compound  space group  system  method  remark  result  measured
Mg7S5SeTe  R3m  -  r²SCAN  -  atomic volume 19 A^3/atom  -
LaCuP  P63/mmc  on the lattice of LaPdP  HSE  -  electronic DOS in a window of about ±0.2 eV centered on the Fermi energy 0.625 states/eV per atom  -
potassium peroxide  Cmce  +1.5% uniaxial strain along [100]  r²SCAN  -  atomic volume 19 A^3/atom  unstrained KO (Cmce): volume 19.10 Å³/atom (diffraction)
CoTiO3  Pnma  -  GGA-PBEsol  -  magnetization M 0.6 μB/atom  -
La2SbSe  P4/mmm  -  r²SCAN  -  electronic DOS in a window of about ±0.4 eV centered on the Fermi energy 0.462 states/eV per atom; E − E(R-3m ordering) 13.39 meV atom⁻¹  -
zirconium silicate  Cmmm  -  r²SCAN  without LO-TO splitting  highest phonon wavenumber at q = 0 (without LO–TO splitting) 856 cm⁻¹  ZrSiO4 (zircon, tetragonal, I41/amd): highest zone-centre phonon 1008 cm⁻¹ (Raman spectroscopy)
copper(I) azide  I41/amd  at 2 GPa  r2SCAN+rVV10  -  cell parameter a 7.586 Å; c lattice constant 5.887 Å; calculated density 4.140 g/cm^3; nearest-neighbor distance averaged over all atoms 1.377 Å; d_min(Cu–first shell) 1.949 Å; largest Cu–ligand distance in the first coordination shell 1.949 Å  CuN3 (tetragonal, I41/a) at ambient pressure: density 3.26 g/cm³ (298 K)
W2MoAl7Co  Cm  -  PET-OMat-S (machine-learned potential)  -  formation energy from the elements -0.2 eV atom⁻¹  -
Cs2LiRhF6  P-3m1  +2% uniaxial strain along [11-20], other dimensions held  GGA-PBEsol  doubtful  electron effective mass m* 7.23 mₑ  -
Ti3Ag3Ir2  R-3m  -  r2SCAN-L  -  electronic DOS in a window of about ±0.2 eV centered on the Fermi energy 0.981 states/eV per atom  -
Ta3Co2Cu  P4/mmm  -  MACE-MPA-0 (machine-learned potential)  -  G_Hill 52.37 GPa; Hill-averaged Young's modulus 143.3 GPa; second-order elastic constant C11 256.1 GPa; second-order elastic constant C12 150.6 GPa; second-order elastic constant C13 153.4 GPa; second-order elastic constant C33 212.5 GPa  -
Rb2SBr4  I4/mmm  -  HSE  -  calculated energy gap 3.1 eV  -
SrMnIn3  Pm-3m  +2% uniaxial strain along [001], other dimensions held  HSE  -  magnetization M 0.0 μB/atom  -
tin ditelluride  P-3m1  -  optB88-vdW  without LO-TO splitting  highest phonon wavenumber at q = 0 (without LO–TO splitting) 129 cm⁻¹  -
TiNiAl6  C2/m  at 2.5 GPa  LDA  -  atomic volume 14 A^3/atom  -
uranium diantimonide  Pnma  -  HSE  doubtful: differences from other cells or methods may come from unequal k-meshes, smearings or other settings  spin polarisation near the Fermi level 48.81 %  -